Computed values

Q: What does r²SCAN+rVV10 give for Bi6 Br2 La1 Sr7 (Cm, no. 8)?
A: The formation energy is -1.29 eV/atom.

Q: What does r²SCAN+rVV10 give for the (11-20) surface of HgCd2 (P63/mmc)?
A: The work function is 4.20 eV.

Q: What does r²SCAN give for In2 S3 (Cm, no. 8)?
A: The volume is 23.9 Å³/atom.
When In2 S3 (R-3c) is measured, the volume is 21.83 Å³/atom (diffraction).

Q: What does r²SCAN give for SbTeBr (Pnma)?
A: The electronic permittivity by r2SCAN is 9.14.

Task: estimate the r²SCAN result for MgPd3B (I4/mcm).
Answer: magnetic moment 0.00 μB/atom

Q: What does r²SCAN+rVV10 give for Ga1 Hg1 In1 Te4 (P2₁2₁2₁, no. 19)?
A: The density is 6.40 g/cm³, the energy above competing phases is 9 meV/atom and the cohesive energy is 2.71 eV/atom.

Q: What does r²SCAN give for Al1 Fe3 Tb2 (P6₃/mmc, no. 194)?
A: The density is 8.13 g/cm³, the energy above competing phases is 40 meV/atom and the states at Fermi level is 0.68 per eV per atom.

Q: What does PBEsol give for Ca1 Zn1 (Pm3̄m, no. 221)?
A: The magnetic moment is 0.00 μB/atom.

Task: estimate the r²SCAN result for a (021) slab of Ru1 Si2 Zr1 (Cmcm, no. 63).
Answer: work function 4.52 eV

Task: estimate the PBEsol result for a (110) slab of Ni1 Pb1 Ti1 (P4̄m2, no. 115) (nonmagnetic calculation).
Answer: surface energy 1.67 J/m2

Q: What does HSE06 give for Bi1 Pd1 Pt1 Sb1 Sc2 (I2₁2₁2₁, no. 24)?
A: The calculated least direct gap is 0.52 eV, the calculated band gap with spin-orbit coupling is 0.26 eV, the density is 9.16 g/cm³ and the energy above competing phases is 8 meV/atom.

Task: estimate the r²SCAN result for Pr2Fe2O3S2 (I4/mmm).
Answer: formation energy -2.24 eV/atom

Task: estimate the r²SCAN result for Al5 As2 Ga1 In1 Sb5 (P1, no. 1).
Answer: volume 28.0 Å³/atom

Task: estimate the r²SCAN+rVV10 result for SbSe (P21/m) (temperature: 300).
Answer: lattice thermal conductivity along c at 300 K by the Boltzmann equation in r2SCAN 0.76 W/(m K)

Task: estimate the r²SCAN result for As6 C1 Tm8 (Fm3̄m, no. 225).
Answer: density 8.42 g/cm³, energy above competing phases 55 meV/atom and states at Fermi level 0.27 per eV per atom

Q: What does HSE06 give for Cu1 P2 (P2₁/c, no. 14) (temperature: 300)?
A: The lattice thermal conductivity along c at 300 K by the Boltzmann equation in HSE06 is 3.79 W/(m K).
When it is measured, the thermal conductivity is 3.57 W/(m K) (single crystal, along a, 300 K, less the electrons' part, steady-state comparative method).

Task: estimate the r²SCAN result for La6MgIn (P-6m2).
Answer: volume 33.5 Å³/atom

Task: estimate the r²SCAN result for C49 ZrSi₂.
Answer: formation energy -0.66 eV/atom
When ZrSi2 (Cmcm) is measured, the formation enthalpy is -159 kJ/mol (298 K).

Q: What does r²SCAN give for orthorhombic BeSiN2 (Pna21)?
A: The lattice thermal conductivity in its best direction at 300 K by the Boltzmann equation in r2SCAN is 152.57 W/(m K).

Q: What does r²SCAN give for C2 Fe1 Pa1 (P4/nmm, no. 129)?
A: The largest atomic moment is 2.58 μB, the magnetisation is 0.00 T, the size of the spin polarisation at Fermi level is 0.00 % and the lead of parallel spins over the best other order is -4.7 meV per magnetic atom.

Q: What does r²SCAN+rVV10 give for a (311) slab of Au3 Ta1 Te4 (P4̄3m, no. 215)?
A: The surface energy is 0.52 J/m2.

Task: estimate the r²SCAN, Reuss's bound at 300 K result for Fe16 Ga7 Sc6 (Fm3̄m, no. 225).
Answer: Reuss bulk modulus at 300 K by r2SCAN 109.3 GPa

Q: What does r²SCAN give for As1 Ca2 Hg1 P1 (Cmc2₁, no. 36)?
A: The bulk modulus is 47 GPa.

Q: What does isotropic Eliashberg theory in r²SCAN give for Cr3Si-type Nb₃Os?
A: The superconducting temperature by isotropic Eliashberg theory in r2SCAN is 1.7 K.
Experiment gives it a superconducting temperature of 1.05 K (A15).

Task: estimate the rev-vdW-DF2 result for GeCOF6 (P1).
Answer: formation energy -2.02 eV/atom

Q: What does r²SCAN+rVV10 give for F3 Sn1 (R3̄, no. 148)?
A: The binding energy of the indirect exciton with the ions' screening is 0.4399 eV, the binding energy of the lowest exciton with the ions' screening is 0.4399 eV, the radius of the lowest exciton with the ions' screening is 3.2 Å, the share by which the ions weaken the binding of the lowest exciton, be it direct or indirect is 51 % and the phonon energy under which nine tenths of the ions' screening lies is 73 meV.

Task: estimate the r²SCAN result for ordered Sc₀.₁₂₅Al₀.₈₇₅N (Cm, no. 8).
Answer: shear modulus 109 GPa and Young's modulus 276 GPa

Task: estimate the r²SCAN result for Be15 O16 Zn1 (R3m, no. 160).
Answer: shear modulus 148 GPa and Young's modulus 361 GPa

Q: What does r²SCAN give for TcNi (Pmma)?
A: The shear modulus is 103 GPa and the Young's modulus is 276 GPa.

Task: estimate the r²SCAN result for MgSb4O11 (C2).
Answer: density 6.24 g/cm³, energy above competing phases 26 meV/atom and cohesive energy 4.39 eV/atom

Task: estimate the r²SCAN result for O4 V3 (I4₁32, no. 214).
Answer: formation energy -2.50 eV/atom

Q: What does r²SCAN give for a (010) slab of H1 Pd1 (Pbam, no. 55)?
A: The surface energy is 1.01 J/m2.